Within HSE06, BaGeP₂Se₆ (space group P2₁) is found to have a theoretical direct band gap of 2.92 eV.

Ba₃Ti₃O₆(BO₃)₂ (space group P6̄2m) was studied in HSE06, where its theoretical direct band gap equals 4.15 eV.

PdPtP₄ (space group P2₁/c) was studied in HSE06, where its theoretical direct band gap equals 1.39 eV and its mass density equals 7.64 g/cc.

ZnIn2Se4 (space group P3m1) was studied in HSE06+D3, where its theoretical direct band gap equals 0.83 eV and its mass density equals 5.74 g/cc. When ZnIn2Se4 (alloy, I-42m) is measured, the smallest direct gap is 1.82 eV. When ZnIn2Se4 (defect chalcopyrite, I-4) is measured, the density is 5.44 g/cm³.

Within HSE06, K₂W₄O₁₃ (space group C2) is found to have a theoretical direct band gap of 4.12 eV and a theoretical fundamental gap including spin–orbit effects of 3.38 eV.

Li₃SbS₄ (space group Pmn2₁) was studied in HSE06, where its theoretical direct band gap equals 3.42 eV and its theoretical fundamental gap including spin–orbit effects equals 3.32 eV.

In₂Sn₁₇ (space group P1) was studied in r²SCAN, where its theoretical direct band gap equals 0.83 eV.

Within HSE06, Sc₃IF₈ (space group Amm2) is found to have a theoretical direct band gap of 3.59 eV.

hexagonal YPO4 (space group P6222) was studied in HSE06, where its theoretical direct band gap equals 7.26 eV. When YPO4 (I41/amd) is measured, the optical gap is 8.55 eV (powder, 7 K, exciton peak in VUV luminescence excitation spectrum).

BaPaO2N (space group P4/mbm) was studied in HSE06, where its theoretical direct band gap equals 3.49 eV.

Sb4O5 (space group P3m1) was studied in HSE06, where its theoretical direct band gap equals 3.11 eV.

Rb2LiVO4 (space group Cmc21) was studied in HSE06, where its theoretical direct band gap equals 5.68 eV.

Within HSE06, CsLi₄BrCl₄ (space group Amm2) is found to have a theoretical direct band gap of 5.90 eV.

Within r²SCAN, TlSbO₃ (space group P3̄1c) is found to have a theoretical direct band gap of 2.99 eV.

Within HSE06, CsCa(CO3)F (space group P-6m2) is found to have a theoretical direct band gap of 6.17 eV.

Within HSE06, kalsilite (KAlSiO4) (space group P63) is found to have a theoretical direct band gap of 6.43 eV.

Within HSE06, CuPS₃ (space group P4₂/mnm) is found to have a theoretical direct band gap of 2.40 eV. Experiment gives it a band gap of 2.2 eV (298 K, UV-vis diffuse reflectance).

RbTlCl₂ (space group P4/mmm) was studied in HSE06, where its theoretical direct band gap equals 3.59 eV.

Within HSE06, K7TaAs4 (space group Pmn21) is found to have a theoretical direct band gap of 1.88 eV and a theoretical fundamental gap including spin–orbit effects of 1.86 eV. As measured, it has a band gap of 1.8 eV.

Within r²SCAN, LiRa₂(BO₃)F₂ (space group P4̄2₁m) is found to have a theoretical direct band gap of 4.11 eV.

Within HSE06, PbF₂ (space group P6̄2c) is found to have a theoretical direct band gap of 5.23 eV. When PbF2 (Fm-3m) is measured, the band gap is 5.84 eV (298 K, reflectance).

Within r²SCAN, LuPaO₄ (space group I4₁/amd) is found to have a theoretical direct band gap of 3.04 eV.

Within HSE06, Rb3(CN)(N3)Br (space group P1) is found to have a theoretical direct band gap of 6.14 eV.

Within HSE06, CHAsO (space group P3m1) is found to have a theoretical direct band gap of 3.54 eV.

Within HSE06, cubic perovskite RbCaBr₃ is found to have a theoretical direct band gap of 5.63 eV.

Hg(IO₃)₂ (space group P3) was studied in PBEsol, where its theoretical direct band gap equals 2.70 eV.

Within r2SCAN+rVV10, KLi₂LaCl₆ (space group P312) is found to have a theoretical direct band gap of 5.03 eV.

Within HSE06, K2PtBr4 (space group P4/mmm) is found to have a theoretical direct band gap of 2.85 eV.

Within HSE06, YbMg₄S₅ (space group R3̄m) is found to have a theoretical direct band gap of 2.04 eV.

Sb₃AsO₆ (space group P1̄) was studied in HSE06, where its theoretical direct band gap equals 4.11 eV.

Within HSE06, MgIn₂Se₄ (space group R3̄m) is found to have a theoretical direct band gap of 1.37 eV, a mass density of 4.68 g/cc and a decomposition energy (negative if stable) of -17 meV atom⁻¹.

RbAlO₂ (space group Fd3̄m) was studied in r²SCAN, where its theoretical direct band gap equals 4.23 eV.